Simulation summary

* cubic perovskite TlMnCl3 in Pm-3m: MS2 cell volume per atom 24.9 Å^3/atom
* karrooite (MgTi2O5) in Cmcm, orthorhombic: PBEsol cell volume per atom 11.3 Å^3/atom; vs measured: volume 11.37 Å³/atom (diffraction)
* Tl2S in R3, rhombohedral: HSE06 cell volume per atom 32.2 Å^3/atom; vs measured: volume 28.71 Å³/atom (diffraction)
* CeSn3 in Pm-3m, cubic: LDA lattice constant a 4.601 angstrom; vs measured: a = 4.71 Å (L1_2)
* MoSi2-type OsAl2: r2SCAN, corrected for spin-orbit coupling heat of formation -0.61 eV atom⁻¹
* Cr2GaC in P63/mmc, hexagonal: PBE+D3 B0 186 GPa; vs measured: bulk modulus 188 GPa (powder, synchrotron XRD in a diamond anvil cell to 50 GPa)
* MgZn2-type GdRu2: r2SCAN heat of formation -0.26 eV atom⁻¹; vs measured: formation enthalpy -65.1 kJ/mol, or -0.2249 eV/atom (powder, direct synthesis calorimetry)
* BaHo2CuO5 in Pnma, orthorhombic: PBE+D3 heat of formation -2.79 eV atom⁻¹
* ZrB12 in Fm-3m, cubic: BLYP cell volume per atom 8.0 Å^3/atom; vs measured: volume 7.82 Å³/atom (293 K, diffraction)
* B2 RuAl in Pm-3m, cubic: PBE+D3 isotropic modulus of rigidity 117 GPa, isotropic Young's modulus 298 GPa, effective isotropic Poisson ratio 0.275, C11 343 GPa, C12 160 GPa, C13 160 GPa; vs measured: shear modulus 106 GPa (polycrystal, experimental column of Table 8), Young's modulus 267 GPa (B2), Poisson's ratio 0.28 (polycrystal, experimental column of Table 8)
* ZnWO4 in P2/c: r2SCAN0 εs 16.6; vs measured: static permittivity 15 (microwave permittivity)
* Ca4GdO(BO3)3 in Cm, monoclinic: HSE06 isotropic modulus of rigidity 45.2 GPa, isotropic Young's modulus 119 GPa, effective isotropic Poisson ratio 0.310, C11 172 GPa, C12 65.5 GPa, C13 79.5 GPa